Calculated properties

monoclinic O6Pb2SeTe (Pm), [010] axis strained uniaxially by -2%
functional: PBE0@PBE
calculated minimum direct band gap: 4.442 eV

trigonal Cd5Te6Zn (P31m)
functional: PBEsol+D3
calculated minimum direct band gap: 0.639 eV

BaPbTi2O6 (I4mm), +2% biaxial strain in the (110) plane
functional: GLLB-SC
calculated minimum direct band gap: 4.079 eV

orthorhombic lanthanum dititanate (Cmc21), (010)-plane biaxial strain: -0.5%
functional: HSEsol
calculated minimum direct band gap: 4.511 eV
measured: unstrained La2Ti2O7 (monoclinic perovskite, P21): band gap = 3.8 eV

NaSbSeTe, sheet, +2.4% uniaxial strain along a shortest lattice vector
functional: PW91
calculated minimum direct band gap: 0.503 eV

rhombohedral SSe5Sn3 (R3), (0001)-plane biaxial strain: +0.75%
functional: HSE06@PBE
calculated minimum direct band gap: 1.341 eV
measured: unstrained SSe5Sn3 (alloy, P-3m1): optical gap = 1.41 eV (300 K, piezoreflectance)

La2Ag2Ge3O10 (I4/mmm)
functional: r²SCAN+rVV10
calculated minimum direct band gap: 1.476 eV

orthorhombic niobium(V) oxide (Pmmn)
functional: PBE+D3(BJ)
calculated minimum direct band gap: 2.954 eV
measured: Nb2O5 (orthorhombic T-phase, Pbam): band gap = 3.42 eV (powder, UV-vis spectroscopy)

orthorhombic Cd2MgO4Sn (Amm2)
functional: LAK
calculated minimum direct band gap: 0.891 eV

27R-SiC (R3m), +1.2% uniaxial strain along [1-100]
functional: GFN1-xTB (tight binding)
calculated minimum direct band gap: 3.094 eV
measured: unstrained SiC (cubic, F-43m): smallest direct gap = 6.0 eV (300 K)

trigonal Al6As5P (P3m1)
functional: HSE06@PBE
calculated minimum direct band gap: 2.917 eV

orthorhombic cesium peroxide (Immm), at 1 GPa
functional: DFT (LDA)
calculated minimum direct band gap: 1.984 eV

hexagonal Al2SSe (P-6m2)
functional: GW (G₀W₀@PBE)
calculated minimum direct band gap: 3.278 eV

NaBiSSe (I41md), -1.5% biaxial strain in the (110) plane
functional: HSE06@PBE
calculated minimum direct band gap: 1.135 eV

antifluorite magnesium germanide (Fm-3m)
functional: GW (G₀W₀@PBE)
calculated minimum direct band gap: 1.593 eV
measured: smallest direct gap = 1.6 eV (fluorite, Γ15 to Γ1 transition, from optical spectra)

monoclinic Cu2In2S3Se (C2), +1% axial strain along [010] at fixed cross-section
functional: r²SCANh+D4
calculated minimum direct band gap: 0.898 eV
measured: CuInSe0.5S1.5 (alloy, I-42d): band gap = 1.33 eV (film, 295 K, optical transmission)

Hg2STe (P-4m2), +0.5% uniaxial strain along [001]
functional: PBEsol0
calculated minimum direct band gap: 0.573 eV

tetragonal GeO8Zr3 (I-42m), (001)-plane biaxial strain: +0.8%
functional: HSE06@PBE
calculated minimum direct band gap: 6.052 eV

monoclinic HfO4Sn (P2/c), (010)-plane biaxial strain: -3.6%
functional: HSE06@PBE
calculated minimum direct band gap: 5.086 eV

rhombohedral thallium bismuth sulfide (R-3m), at 1.5 GPa
functional: DFT-r2SCAN
calculated minimum direct band gap: 0.609 eV
measured: TlBiS2 (R-3m) at ambient pressure: band gap = 0.4 eV

monoclinic AlGa3O6 (Cm), at 4 GPa
functional: DFT-PBEsol
calculated minimum direct band gap: 2.702 eV
measured: Al0.5Ga1.5O3 (alloy, monoclinic beta, C2/m): band gap = 5.15 eV (film, XPS energy loss onset)

trigonal Al4S2SeTe (P3m1), in the Ga4TeSeS2 lattice
functional: PBE0
calculated minimum direct band gap: 2.767 eV

orthorhombic Al2N4ScY (Pmmm)
functional: AM05
calculated minimum direct band gap: 0.591 eV

trigonal BrClCu2 (P3m1), (0001)-plane biaxial strain: +1.6%
functional: GFN1-xTB (tight binding)
calculated minimum direct band gap: 1.819 eV